Simulation summary

formula	symmetry	case	theory	result	measured
K2Zr(BO3)2	R-3m	-	HSE06	calculated band gap 5.3 eV	-
monoclinic lutetium pyrosilicate (Lu2Si2O7)	C2/m	-	HSE06	net magnetization 0.0 μB/atom	-
trigonal Tl3Fe2Cl9	P-3m1	-	r²SCAN+U+rVV10	theoretical density 5.04 g/cm³; energy relative to competing phases 16 meV atom⁻¹	-
C2H4N3S2Cl	P-1	-	r²SCAN+D4	net magnetization 0.0 μB/atom	-
orthorhombic K2NiP2	Cmcm	start: r²SCAN	GW (G0W0 from r²SCAN)	calculated band gap 0.8 eV	-
trigonal CaEuSi4	P-3m1	-	r2SCAN	net magnetization 1.2 μB/atom	-
tetragonal strontium peroxide (SrO2)	I4/mmm	-	PBE	volume per atom 14 Å³/atom	volume = 13.76 Å³/atom (diffraction)
K2TeO3	P-3	-	r2SCAN	ΔHf -1.6 eV/atom	-